Simulation summary

| Crystal | Space group | System | Method | Remark | V/N [Å³ per atom] | measured |
|---|---|---|---|---|---|---|
| Li6PAs | P-6m2 | - | PBE | - | 15.3 | - |
| NiGaAs | F-43m | - | SevenNet-0 (machine-learned potential) | - | 15.9 | - |
| 2H-tungsten(IV) selenide | - | - | rev-vdW-DF2 | - | 21.0 | volume = 20.15 Å³/atom (diffraction) |
| tetragonal ordered Hf0.25Zr0.75O2 | P-42m, #111 | - | PBE | - | 11.5 | - |
| orthorhombic CoAg | Cmmm, #65 | - | EAM (force field) | - | 14.3 | - |
| rhombohedral ordered Ga0.75Al0.25P0.25As0.75 | R3m, #160 | - | GFN1-xTB (tight binding) | - | 23.0 | - |
| monoclinic Zr2CN | C2/m, #12 | +3.6% equibiaxial strain in (001) | r2SCAN | - | 13.3 | - |
| γ-TaNO | - | -1.6% equibiaxial strain in (001) | PBEsol | - | 13.1 | unstrained TaNO (C2/m): volume = 13.51 Å³/atom (diffraction) |
| rhombohedral TiCrC2 | R-3m, #166 | +1% uniaxial deformation along [11-20] | PBE | doubtful | 9.2 | - |
| AlScO3 | C2/m | at 12 GPa | PBE | - | 9.7 | AlScO3 (Pnma) at ambient pressure: volume = 9.30 Å³/atom (293 K, diffraction) |
| orthorhombic YSc2F9 | Cmmm, #65 | - | PBE | - | 18.2 | - |
| SnZnO2 | Cm | at 12 GPa | PBEsol | - | 12.8 | - |
| cadmoselite (cadmium(II) selenide) | - | +1.5% uniaxial deformation along [0001] | PBEsol | - | 28.2 | unstrained CdSe (P63mc): volume = 28.05 Å³/atom (diffraction) |
| trigonal ordered MoS0.5Se1.5 | P3m1, #156 | - | GFN1-xTB (tight binding) | doubtful: it relaxed to a cell whose proportions differ from the given one's by over 8% | 19.6 | - |
| Ta3WMo2 | Amm2 | - | EAM (force field) | - | 16.7 | - |
| orthorhombic CsNbWO6 | Imma, #74 | +3% equibiaxial strain in (100) | r2SCAN | - | 16.4 | - |
| orthorhombic Al3PN2 | Cmc21, #36 | -4.5% uniaxial deformation along [001] | CHGNet 0.3.0 (machine-learned potential) | - | 13.0 | - |
| tetragonal Ge2SiC | P-4m2, #115 | +1% equibiaxial strain in (001) | PBEsol | - | 16.6 | - |
| tetragonal barium metaniobate | P4/mmm, #123 | - | MACE-MPA-0 (machine-learned potential) | - | 14.8 | BaNb2O6 (P21/c): volume = 13.86 Å³/atom (diffraction) |
| tetragonal WCoCuAl | P4mm, #99 | +1% uniaxial deformation along [100] | EAM (force field) | - | 13.9 | - |
| monoclinic ordered Rb0.4K0.6Cl | C2/m, #12 | +1% equibiaxial strain in (001) | SevenNet-0+D3(BJ) (machine-learned potential) | - | 28.5 | - |
| tetragonal silicon(IV) oxide | I-42d, #122 | at 8 GPa | PBE+D3(BJ) | - | 11.5 | SiO2 (P3221) at ambient pressure: volume = 12.57 Å³/atom (diffraction) |
| orthorhombic Ag5InSnSb | Pmm2, #25 | +1.5% equibiaxial strain in (001) | PW91 | - | 21.2 | - |
| cubic hafnium(IV) oxide | Fm-3m, #225 | - | PBE | - | 11.0 | volume = 11.15 Å³/atom (diffraction) |